Computed values

compound & space group & measured & theory & remark & result \\
\hline
Rb2Te2 & Pbam & - & r²SCAN+rVV10 & - & formation energy per atom -1.01 eV/atom \\
ThPo4Te & Cmcm & - & r²SCAN+D4 & - & shear modulus 6 GPa; Young's modulus (Y) 17 GPa \\
Ta$_{5}$As$_{4}$ & #87 & volume = 18.29 Å³/atom (diffraction) & r²SCAN & - & average volume per atom 18.5 Å³ per atom \\
Mg$_{5}$Ag$_{2}$P$_{4}$ & #121 & - & r²SCAN & - & shear modulus 36 GPa; Young's modulus (Y) 92 GPa \\
MgMoAl$_{2}$B$_{8}$ & #191 & - & anisotropic Eliashberg theory in r²SCAN & - & T$_{c}$ (anisotropic Eliashberg, r2SCAN) 4.0 K \\
KAlSnSb2 & P3m1 & - & HSE & - & calculated minimum direct energy gap 1.26 eV \\
K$_{8}$ScS$_{4}$ & #216 & - & r²SCAN+rVV10 & - & formation energy per atom -1.10 eV/atom \\
MgBe7Te8 & Cmc21 & - & r²SCAN+rVV10 & - & magnetic moment per atom 0.00 μB/atom \\
Sb$_{12}$SiO$_{20}$ & #197 & - & r²SCANh & - & magnetic moment per atom 0.00 μB/atom \\
SrCdTaN$_{3}$ & #9 & - & HSE & - & calculated minimum direct energy gap 3.26 eV; bandgap calculated with spin–orbit coupling (SOC) 2.95 eV; mass per unit volume 6.90 g/cm³; E$_{compound}$ − E$_{competing}$ phases 92 meV per atom \\
PrAu3In2 & No. 164 & - & GGA-PBEsol & 4f moments left out & magnetic moment per atom 0.00 μB/atom \\
YPdSi$_{2}$(170) surface & #63 & - & r²SCAN+rVV10 & - & electron work function 4.26 eV \\